DFT results

Fe1 Se2 (space group P6<sub>3</sub>/mmc) / PBE+D3(BJ) / mean atomic volume: 18.2 A^3/atom; vs experimental value: Fe1 Se2 (Pnnm): volume = 16.51 Å³/atom (148 K, diffraction)
As1 Cd6 Sb3 (space group R-3m) / r2SCAN / mean atomic volume: 29.6 A^3/atom
CsCl-type RbI, +2% (001) biaxial strain / RPBE / mean atomic volume: 52.6 A^3/atom; vs experimental value: unstrained RbI (Fm-3m): volume = 49.21 Å³/atom (diffraction)
Ga2SeS (space group R3m) / LDA / theoretical energy band gap: 0.90 eV
In4 S2 Se1 Te1 (space group P3m1) / PBE+D3(BJ) / G<sub>H</sub>: 15.51 GPa / modulus of elasticity (Hill average): 39.56 GPa / elastic constant C<sub>11</sub>: 64.68 GPa / elastic constant C<sub>12</sub>: 21.48 GPa / elastic constant C<sub>13</sub>: 15.12 GPa
Ga2 In1 O6 Sc1 (space group R3), -3.6% axial strain in the [1-100] direction / PBE (remark: doubtful) / directionally averaged hole effective mass (harmonic mean): 1.808 m_0
Cd5S2Se2Te (space group I-4m2), at 2 GPa / PBEsol / mean atomic volume: 27.0 A^3/atom
MgCd2SSe2 (space group Imm2), -1.2% biaxial strain in the (001) plane / HSE03 / theoretical energy band gap: 1.94 eV
monoclinic AlNbO4 (space group C2/m), +1.5% biaxial strain in the (100) plane / PBE / mean atomic volume: 12.3 A^3/atom
Au2 B1 Ga1 Si2 (space group P-6m2) / PBEsol / theoretical energy band gap: 0.00 eV
Os (space group P63/mmc), +1% biaxial strain in the (11-20) plane / PBEsol / electronic density of states near the Fermi level (within about 0.2 eV): 0.606 states/eV per atom / average Fermi velocity: 7.859 10⁵ m/s / energy difference ΔE with respect to the unstrained lattice: 8.085 meV per atom / average in-plane stress (tensile positive): 8.980 GPa
Sr3GaVO7 (space group I4mm) / PBE+U / net magnetization: 0.00 μB per atom